Calculated properties

Compound	Symmetry	Functional	Result	experiment
LuMnO₃ (lutetium manganite)	P6₃cm	MS2	ΔHf -2.8 eV/atom	-
Be₄B (tetraberyllium boride)	P4/nmm	DFT (r2SCAN)	ΔHf 0.0 eV/atom	formation enthalpy -18.8 kcal/mol (298 K)
rock-salt hafnium(IV) carbide	Fm3̄m	DFT (PBE)	ΔHf -0.9 eV/atom	formation enthalpy -208 kJ/mol (NaCl-type)
orthorhombic zinc monoarsenide	-	SCAN	unit-cell edge length a 5.656 Å; unit-cell parameter b 7.200 Å; cell length c 7.534 Å	a = 5.661, b = 7.277, c = 7.56 Å (100 K, diffraction, on the paper's own axes)
CsCl-type CdTm	-	OFR2	elastic stiffness c33 90.5 GPa; elastic stiffness c44 51.3 GPa; elastic stiffness c66 51.3 GPa	-
B2 titanium nickelide	-	vdW-DF-cx	Ti spin moment 0.00 μ_B; Ni spin moment 0.00 μ_B	-
D024 Ni₃Ti	-	r2SCAN+D4	G_iso 110 GPa; isotropic modulus of elasticity E 283 GPa; ν (polycrystalline) 0.284; elastic stiffness c11 378 GPa; elastic stiffness c12 151 GPa; elastic stiffness c13 126 GPa	-
Ba(IO3)2·H2O	C2/c	BEEF-vdW	unit-cell edge length a 13.803 Å; unit-cell parameter b 8.314 Å; cell length c 9.277 Å; lattice parameter β 132.13 °	b = 7.981 Å (single crystal, 295 K, single-crystal X-ray diffraction, on the paper's own axes)